Simulation summary

PBEsol+D3 gives ordered AlTe0.25Se0.5S0.25 (P3m1, no. 156) (applied [1-100]–[11-20] shear of +2.25%) a computed band gap of 0.31 eV.
Experiment gives GaAlO3 (alloy, R-3c) a band gap of 6.45 eV (film, XPS energy-loss onset). PBE0@PBE gives GaAlO3 (R-3, no. 148) (ordered R-3 structure with 62% unlike-atom pairs) a computed band gap of 6.46 eV.